Computed values

Sr2Pt4ZnIn3 (P-4m2); r2SCAN; plasma frequency 4.65 eV; rms electron group velocity at EF 6.69 ×10⁵ m/s; resistivity–mean free path product (ρλ) 15.9 ×10⁻¹⁶ Ω m²; minimum unscreened plasma frequency 3.31 eV; max. plasma freq. 5.20 eV; figure of merit ρλ along the optimal transport axis 12.7 ×10⁻¹⁶ Ω m²
Rb2NaBr3 (C2/c); r²SCAN+rVV10; volume 35.3 A^3/atom
FrEuI3 (Cmcm); r²SCAN+rVV10; electron effective mass along the a axis 0.32 mₑ; electron mass parallel to the b-axis 0.80 mₑ; electron mass parallel to the c-axis 2.1 mₑ
CaPt3Ga4 (P4/mmm); r2SCAN; computed band gap including spin-orbit coupling 0.00 eV
MnScInS4 (Imma); r2SCAN; compression modulus 76 GPa
CaPtBi (P63mc); r2SCAN; N_3d(EF) of Ca in states/(eV·Ca atom) 0.46; N_5d(EF) of Pt in states/(eV·Pt atom) 0.58; N_6s(EF) of Bi in states/(eV·Bi atom) 0.024; N_6p(EF) of Bi in states/(eV·Bi atom) 0.89
Ta5B6 (Cmmm); r2SCAN; plasma frequency 5.24 eV; rms electron group velocity at EF 6.99 ×10⁵ m/s; resistivity–mean free path product (ρλ) 13.1 ×10⁻¹⁶ Ω m²; minimum unscreened plasma frequency 4.98 eV; max. plasma freq. 5.51 eV; figure of merit ρλ along the optimal transport axis 11.9 ×10⁻¹⁶ Ω m²
Mn3F8·12H2O (P-1); r²SCAN+U+rVV10; computed minimum direct band gap 1.32 eV
CeBC (P212121); r2SCAN; occupied C 2p band center relative to the Fermi level -4.18 eV
Y8Pd2Au (C2/m); r2SCAN; volume 27.1 A^3/atom
SrY(BO3)2 (C2/c); r2SCAN; logarithmic volume derivative of the magnetic moment 0.14; hydrostatic bulk modulus 68.7 GPa
Gd2CoSi2 (C2/m); r2SCAN; EFG Vzz (Co) 4.55 ×10²¹ V/m²; asymmetry parameter η of the Co EFG tensor 0.94; abs(CQ) for Co 46.3 MHz; position of the highest-frequency peak in the cobalt NQR spectrum 8.97 MHz
TaNb2VSe8 (R3m); r²SCAN+rVV10; plasma frequency 1.42 eV; rms electron group velocity at EF 2.26 ×10⁵ m/s; resistivity–mean free path product (ρλ) 63.4 ×10⁻¹⁶ Ω m²; minimum unscreened plasma frequency 0.41 eV; max. plasma freq. 1.72 eV; figure of merit ρλ along the optimal transport axis 43.3 ×10⁻¹⁶ Ω m²
YCoGa3 (Pm-3m); r2SCAN; formation energy per atom -0.47 eV/atom
La6SnP2Se3 (C2/m); r²SCAN+rVV10; volume-normalized absorption cross section of a small nanosphere in water (400–700 nm) 13 μm²/μm³; volume-normalized absorption cross section of a small nanosphere in water (700–1350 nm) 13 μm²/μm³
C11H14N4O5 (P-1); r²SCAN+rVV10; average C Bader charge 0.76 e; average H Bader charge 0.23 e; average O Bader charge -1.25 e; average N Bader charge -1.32 e
K2TcF6 (P42/mnm); r2SCAN; volume 18.6 A^3/atom; vs experimental value: K2TcF6 (P-3m1): volume 14.91 Å³/atom (213 K, diffraction)
CsPb2NpCl8 (P-1); r²SCAN+U; occupation n_5f per Np atom 4.2; barycentre of the filled part of the Np 5f band referenced to the valence band edge Ev -0.29 eV; occupation n_3p per Cl atom 5.5; barycentre of the filled part of the Cl 3p band referenced to the valence band edge Ev -2.91 eV
Mn4Zn5 (I4/mmm); r2SCAN; real permittivity ε′ at 633 nm 2.0; ε2 at 633 nm 22
Na2LaCeSe4 (P2/m); r²SCAN+rVV10; formation energy per atom -1.98 eV/atom
InSn2Te3 (P-3m1); r²SCAN+rVV10; single-crystal elastic constant C11 72.7 GPa; single-crystal elastic constant C12 30.0 GPa; single-crystal elastic constant C13 38.5 GPa; single-crystal elastic constant C33 64.9 GPa; single-crystal elastic constant C44 35.3 GPa; single-crystal elastic constant C14 15.0 GPa
RaSr2Mn2Si4O14 (C2); r²SCAN+U; electron mass 2° off the c-axis 3.1 mₑ; electron mass parallel to the b-axis 7.9 mₑ; CB effective mass me* at 2° from the a* direction 47 mₑ
TaCoIrZn (F-43m); r2SCAN; maximum spin moment within an atomic sphere 1.52 μ_B
CaAl2Se2S2 (Cccm); r2SCAN; rate of change of the band gap with pressure -26.9 meV/GPa; computed V(dE_g/dV) 1.05 eV; computed volume deformation potential of the minimum direct band gap 0.64 eV; hydrostatic bulk modulus 38.9 GPa
BaCa2Si6 (Immm); r2SCAN; single-crystal elastic constant C11 67.3 GPa; single-crystal elastic constant C12 34.7 GPa; single-crystal elastic constant C13 42.3 GPa; single-crystal elastic constant C22 97.8 GPa; single-crystal elastic constant C23 43.5 GPa; single-crystal elastic constant C33 132 GPa
MgMnP2O7 (P21/c); HSE06; size of the largest magnetic moment inside any manganese atomic sphere 4.25 μ_B
La2Pd4ZnAl3 (P-4m2); r2SCAN; occupation n_5d per La atom 2.1; occupied La 5d band center relative to the Fermi level -2.36 eV; occupation n_4f per La atom 0.2; occupied La 4f band center relative to the Fermi level -1.92 eV; occupation n_4d per Pd atom 9.3; occupied Pd 4d band center relative to the Fermi level -3.56 eV
HfTi2NiIr2Al3 (Amm2); r2SCAN; worst-axis ρ0λ 305 ×10⁻¹⁶ Ω m²
Ca2MgRh2In3 (Cm); r2SCAN; wavelength of the dip in reflectivity 450 nm; reflectance at the local minimum of the reflection spectrum 48 %
LaRh6Ge3As (P-6m2); r2SCAN; average interband ε₂ between 800 and 2500 nm 28
holmium aluminate perovskite; HSE06 (remark: 4f levels left out); computed energy band gap 7.63 eV
TaNb6In (Pm-3); r2SCAN; single-crystal elastic constant C11 278 GPa; single-crystal elastic constant C12 122 GPa; single-crystal elastic constant C44 65.1 GPa